Crystal	Space group	System	Functional	Remark	Result	lab value
In1 Li1 Se3 Zn1	Cm	-	HSE06	-	calculated E$_g$^dir 2.333 eV	-
Cs1 S8 Y5	C2/m	-3.6% (001) biaxial strain	HSE06	-	calculated E$_g$^dir 3.047 eV	-
Sb1 Se2	C2/m	-	HSE06+D3(BJ)	-	calculated E$_g$^dir 1.333 eV	-
Al2 B1 In2 P5	Cm	-	evGW0@r2SCAN	-	calculated E$_g$^dir 1.615 eV	-
C$_8$H$_6$F$_3$NO	P$\bar{1}$	-	GW (G₀W₀@HSE06)	-	calculated E$_g$^dir 6.543 eV	-
Cd7HgSe7Te	P3m1	-	MN12-SX	-	calculated E$_g$^dir 0.626 eV	-
PbSnO3	I4/mcm	-	WC	-	calculated E$_g$^dir 2.067 eV	PbSnO3 (Fd-3m): band gap = 2.8 eV (powder, UV-vis diffuse reflectance)
Ga2 Se2 Te1	I4$_1$md	-1.5% (001) biaxial strain	r²SCAN	-	calculated E$_g$^dir 2.073 eV	-
CdI2-type YbI$_2$	-	-	rev-vdW-DF2	4f levels left out	calculated E$_g$^dir 3.918 eV	-
ordered In$_{0.25}$Al$_{0.75}$S	P6$_3$mc	-	HSE06+D3	-	calculated E$_g$^dir 3.195 eV	-
Al6 C3 N2	R$\bar{3}$m	under uniaxial strain of -1% in the [1$\bar{1}$00] direction	HSE06	-	calculated E$_g$^dir 1.201 eV	-
Cd1 S1 Sb1 Sc1	R3m	fixed CdInSbS cell	WC	-	calculated E$_g$^dir 0.373 eV	-
B1 BeO	-	-	HSE06@PBE	-	calculated E$_g$^dir 10.66 eV	BeO (wurtzite, P63mc): band gap = 10.6 eV
Bi2 S3	P31c	+0.8% (0001) biaxial strain	HSE06	-	calculated E$_g$^dir 1.916 eV; reciprocal of the direction-averaged inverse hole effective mass 1.359 m₀; E(ε) − E(0) 0.405 meV/atom; ⟨σ$_∥$⟩ (tension positive) 0.365 GPa	Bi2 S3 (Pnma): smallest direct gap = 1.7 eV (electrodeposited film)
Hg5 Mg1 S3 Se3	P3m1	-	HSE06	-	calculated E$_g$^dir 0.323 eV	-
Ga3In4As4Sb3	R3m	-2% biaxial strain in the (0001) plane	HSE06	-	calculated E$_g$^dir 0.495 eV	-